DFT results

When wurtzite-derived cadmium germanium nitride (temperature: 300) is calculated with r2SCAN, the r2SCAN BTE lattice thermal conductivity along c at room temperature is 27.38 W/(m K).
When BeSiS3 (space group C2221, #20) (temperature: 300) is calculated with r²SCAN+rVV10, the r2SCAN BTE lattice thermal conductivity along c at room temperature is 27.98 W/(m K).
When diaspore (aluminium oxyhydroxide) (temperature: 300) is calculated with r2SCAN, the r2SCAN BTE lattice thermal conductivity along c at room temperature is 44.03 W/(m K). Experimentally, AlO(OH) (Pmn21) has a thermal conductivity of 10.9 W/(m K) (polycrystal, 295 K, time-domain thermoreflectance).
When Ge6Sb3As (space group Pm, #6) (temperature: 300) is calculated with r²SCAN+rVV10, the r2SCAN BTE lattice thermal conductivity along c at room temperature is 2.33 W/(m K).